Mg4V2O9 (P-3c1) by DFT (PBE) => formation energy from the elements -2.5 eV atom⁻¹
ordered Sc0.5In0.5N (#166), +2% biaxial strain in the (10-10) plane, other dimensions held by DFT (PBE) => average nearest-neighbour interatomic distance 2.303 Å, shortest Sc–X distance (X in the first shell) 2.282 Å, longest Sc–neighbour distance in the first coordination sphere 2.305 Å
In2Sc5AlN8 (P3m1) by DFT (PBE) => electron effective mass m* 0.32 m_e
rocksalt scandium nitride by DFT (PBEsol) => density of states N(E) averaged over approximately EF ± 0.2 eV 0.029 states/eV per atom
ferroelectric orthorhombic zirconia, -1% biaxial strain in the (001) plane by DFT (r2SCAN) => V/N 11 Å^3/atom [measured: unstrained ZrO2 (Pca21): volume = 11.28 Å³/atom (diffraction)]
Cd3STe2 (#8), -1.2% biaxial strain in the (001) plane by DFT (PBE) => calculated band gap 0.2 eV
Cu3AsSe3S (R3m) by DFT (PBEsol) => calculated density 5.861 g cm⁻³, average nearest-neighbour interatomic distance 2.353 Å, cell length a 7.631 Å, c lattice constant 9.010 Å, average As-site bond length (4 nearest neighbors) 2.394 Å
B6N5P (#8), -1% biaxial strain in the (010) plane by GFN1-xTB (tight binding) => V/N 7 Å^3/atom
α-iron by WC => total magnetic moment per atom 2.1 μ_B/atom [measured: saturation moment per atom = 2.22 μB (magnetization)]
YIn4N5 (I4/m) by DFT (PBEsol) => elastic Debye temperature θD 500.7 K
calcite-type vanadium borate (#167), +2.4% biaxial strain in the (0001) plane by PET-OMat-S (machine-learned potential) => strain-induced change in total energy 13.07 meV per atom, average in-plane normal stress (+ tensile, − compressive) 9.134 GPa
Sc2InAl2N5 (#166) by DFT (PBE) => V/N 11 Å^3/atom
delta2-molybdenum mononitride, +4.5% biaxial strain in the (0001) plane by DFT (PBE) => density of states N(E) averaged over approximately EF ± 0.2 eV 0.520 states/eV per atom, average band velocity magnitude at EF 6.150 10⁵ m/s, strain-induced change in total energy 72.66 meV per atom, average in-plane normal stress (+ tensile, − compressive) 23.72 GPa
Y2RhZn (P4/mmm), -3% biaxial strain in the (001) plane by DFT (PBE) (remark: without LO-TO splitting) => highest phonon wavenumber at q = 0 (without LO–TO splitting) 172 cm-1
TiPb2O6 (C222) by RPBE => calculated smallest direct gap 1.333 eV
rutile tin dioxide (#136) by PET-OMAD-S (machine-learned potential) => bulk modulus 182 GPa [measured: bulk modulus = 212.31 GPa (rutile, 298 K, adiabatic, Hill average from single-crystal constants, ultrasonic pulse)]
rock-salt HfN (Fm-3m) by DFT (r2SCAN) (remark: without LO-TO splitting) => highest phonon wavenumber at q = 0 (without LO–TO splitting) 501 cm-1
Sr2TiNbO6 (#123), +0.8% biaxial strain in the (100) plane by LAK => calculated band gap 0.0 eV
ordered ZrS1.5Se0.5, two-dimensional crystal, +1.6% biaxial strain in its plane by DFT (r2SCAN) => calculated smallest direct gap 1.379 eV
IrCoNiSi6 (P3m1) by SevenNet-0 (machine-learned potential) => C44 9.79 GPa
WSiC2 (#156) by PET-OMat-S (machine-learned potential) => V/N 12 Å^3/atom
WAs (#109) by PET-OMAD-S (machine-learned potential) => C44 74.39 GPa
Sn2CSi (#115) by PET-MAD-S 1.6 (machine-learned potential) => formation energy from the elements 0.6 eV atom⁻¹
Al4TeSeS2 (#156) by DFT-LDA => calculated band gap 0.3 eV